In the lab, Au2BaP4 (Fddd) shows a volume of 22.54 Å³/atom (293 K, diffraction).
Task: estimate the DFT (r2SCAN) result for Au2BaP4 (I4/mmm, no. 139).
Answer: volume 21.7 Å³/atom

Task: estimate the DFT (PBEsol) result for TaAu3Se2Te2 (Cmm2, no. 35).
Answer: volume 28.3 Å³/atom

Task: estimate the vdW-DF2 result for RbCsTe (F-43m, no. 216).
Answer: volume 57.9 Å³/atom

Q: What does r²SCAN+D3(BJ) give for BTe (P-3m1, no. 164)?
A: The volume is 21.0 Å³/atom.

Q: What does DFT (LDA) give for GaAlNP (P1, no. 1)?
A: The volume is 14.9 Å³/atom.

In experiments on CaSi2 (P-3m1), the volume is 22.25 Å³/atom (diffraction).
Q: What does DFT (LDA) give for AlB2-type CaSi2 (P6/mmm, no. 191)?
A: The volume is 19.4 Å³/atom.

In the lab, Li7O2Br3 (I4/mmm) shows a volume of 14.66 Å³/atom (diffraction).
Q: What does PET-OMat-S (machine-learned potential) give for layered antiperovskite Li7O2Br3?
A: The volume is 14.3 Å³/atom.

Q: What does PET-OMat-S (machine-learned potential) give for CsCuC2 (P4/mmm)?
A: The volume is 28.8 Å³/atom.

Q: What does r²SCAN+D3(BJ)-ATM give for ZnPdRhGe (P4mm, no. 99)?
A: The volume is 14.0 Å³/atom.

Q: What does DFT (r2SCAN) give for Li7TaO6 (R3) (-2.4% biaxial strain in the (0001) plane)?
A: The volume is 8.9 Å³/atom.

Q: What does DFT (PBEsol) give for Ge2Si3C2 (R3m, no. 160) (at 6 GPa)?
A: The volume is 14.0 Å³/atom.

Task: estimate the hybrid DFT (HSE06) result for La2TeH4 (R-3m, no. 166).
Answer: volume 16.6 Å³/atom